Computed values

| Crystal | Space group | Case | Functional | Remark | Result | measured |
|---|---|---|---|---|---|---|
| Ca2NH | P-3m1 | -3% uniaxial strain along [0001] | PBEsol | - | lowest optical-branch frequency at the BZ center (negative for an imaginary mode) 186.9 cm^-1; mean clamped-ion dielectric constant 5.774 | - |
| cubic HfO<sub>2</sub> | - | - | PBE | - | calculated density 10.65 g/cm^3; avg. NN distance r<sub>NN</sub> 2.201 angstrom; unit-cell edge length a 5.083 angstrom; shortest interatomic distance involving Hf 2.201 angstrom | density 10.3 g/cm³ (fluorite, high-temperature phase), a = 5.115 Å (fluorite) |
| Al<sub>2</sub>O<sub>3</sub> (aluminum oxide) | R-3 | - | rigid-ion Morse (force field) | - | V/N 8.6 Å³ per atom | Al2O3 (R-3c): volume 8.48 Å³/atom (diffraction) |
| TaNb4CN4 | Amm2 | at 4 GPa | rev-vdW-DF2 | - | V/N 10.9 Å³ per atom | - |
| orthorhombic PVO<sub>4</sub> | Cmcm | AFM stacking of FM (001) layers | LDA+U | - | magnetic moment 0.00 μB per atom | - |
| GeSe | - | 2D sheet, uniaxial strain of -2% in the sheet plane, transverse to the shortest primitive vector | PBEsol | - | ionization potential (IP) 4.27 eV | - |
| Cu<sub>2</sub>ZnSnS<sub>4</sub> (copper zinc tin sulfide) | Pmn2<sub>1</sub> | - | r2SCAN | doubtful: it includes the strain energy of another functional's geometry | relative energy E<sub>rel</sub> (reference: I-4 structure) 7.95 meV per atom | - |
| In<sub>2</sub>Ga<sub>5</sub>As<sub>7</sub> (indium gallium arsenide) | R3m | (0001) biaxial strain, ε = -1% | PET-OMAD-S (machine-learned potential) | - | V/N 23.9 Å³ per atom | - |
| ordered HfSn<sub>0.5</sub>Ge<sub>0.5</sub>O<sub>4</sub> | Cmmm | (001) biaxial strain, ε = -0.5% | PBEsol | - | hole effective mass (harmonic mean over directions) 1.702 mₑ; E<sub>strain</sub> 0.796 meV per atom; average in-plane stress (σ<sub>xx</sub> + σ<sub>yy</sub>)/2 (tensile > 0) -1.875 GPa | - |
| palmierite-type Sr<sub>3</sub>P<sub>2</sub>O<sub>8</sub> | - | - | r2SCAN | - | hole effective mass (harmonic mean over directions) 2.090 mₑ | - |
| AlB5N6 | P3m1 | - | LDA | doubtful: it includes the strain energy of another functional's geometry | enthalpy of formation -1.37 eV atom⁻¹ | - |
| ordered Ge<sub>0.25</sub>Si<sub>0.75</sub>O<sub>2</sub> | P3 | (0001) biaxial strain, ε = -1.5% | rigid-ion Morse (force field) | - | V/N 17.2 Å³ per atom | - |